First-principles data

Task: estimate the BEEF-vdW result for rhombohedral MnFe2Ni in R-3m.
Answer: atomic volume 12.2 Å^3/atom

Task: estimate the WC result for tetragonal Sr2CaInC in P4/mmm.
Answer: atomic volume 29.3 Å^3/atom

Q: What does GAM give for monoclinic MgPbSSe in C2/m?
A: The atomic volume is 25.1 Å^3/atom.

Q: What does OFR2 give for triclinic CdAlInGeSbAs3 in P1?
A: The atomic volume is 26.5 Å^3/atom.

Q: What does MS-PBEl give for rhombohedral InGaSb2 in R3m?
A: The atomic volume is 32.4 Å^3/atom.

Task: estimate the rVV10 result for tetragonal Bi3S3O2 in I4/mmm.
Answer: atomic volume 21.6 Å^3/atom
As measured, it has a volume of 20.31 Å³/atom (diffraction).

Q: What does r²SCAN+D3(BJ) give for cubic Cu in Fm-3m (ε_[110] = +1%, uniaxial)?
A: The atomic volume is 11.2 Å^3/atom.
Experimentally, unstrained Cu (Fm-3m) has a volume of 11.83 Å³/atom (diffraction).

Q: What does PET-OMAD-S+D3(BJ) (machine-learned potential) give for tetragonal Ca5Se4Te in I4/m (biaxially strained by -1% in the (001) plane)?
A: The atomic volume is 24.8 Å^3/atom.

Task: estimate the BEEF-vdW result for orthorhombic ScNi4Ga in Cmmm.
Answer: atomic volume 13.6 Å^3/atom

Q: What does r2SCAN give for trigonal In3AlAs2Sb2 in P3m1 (ε_[0001] = +1%, uniaxial)?
A: The atomic volume is 30.4 Å^3/atom.

Task: estimate the PBEsol result for MoPt2-type WPt2 (12 GPa).
Answer: atomic volume 14.5 Å^3/atom

Task: estimate the LDA result for trigonal Ga3PSb2 in P3m1.
Answer: atomic volume 25.0 Å^3/atom

Task: estimate the PBEsol result for YZrCu2Ga2 in P-6m2.
Answer: atomic volume 17.4 Å^3/atom

Q: What does N12 give for monoclinic Au2Ga2P2SbAs in P2?
A: The atomic volume is 22.6 Å^3/atom.

Task: estimate the HSE06 result for trigonal CMo2 in P-3m1 (biaxially strained by +1.5% in the (10-10) plane).
Answer: atomic volume 12.5 Å^3/atom

Q: What does r²SCAN+rVV10+SOC give for Zr3ZnAl2 in P4/mmm?
A: The atomic volume is 18.8 Å^3/atom.

Q: What does MS1 give for hexagonal PdAgN2 in P6_3/mmc?
A: The atomic volume is 12.5 Å^3/atom.

Task: estimate the PET-OMAD-S (machine-learned potential) result for Al3GaC2O2 in Fmm2 (+0.8% uniaxial strain along [010]).
Answer: atomic volume 11.4 Å^3/atom

Task: estimate the HSE03+SOC result for MgTaIr2 in Pmmm.
Answer: atomic volume 15.5 Å^3/atom

Task: estimate the r2SCAN result for Al2Te3 in Imm2.
Answer: atomic volume 32.7 Å^3/atom

Q: What does PBEsol give for orthorhombic HfNb2CN2 in Immm?
A: The atomic volume is 11.0 Å^3/atom.

Q: What does r²SCAN+SOC give for RuAuZn2 in P4/mmm?
A: The atomic volume is 14.2 Å^3/atom.

Q: What does HSE06 give for tetragonal MnAl in P4/mmm (10 GPa) (remark: doubtful)?
A: The atomic volume is 13.5 Å^3/atom.

Task: estimate the r²SCAN+SOC result for BaCuZn2 in R3m.
Answer: atomic volume 23.5 Å^3/atom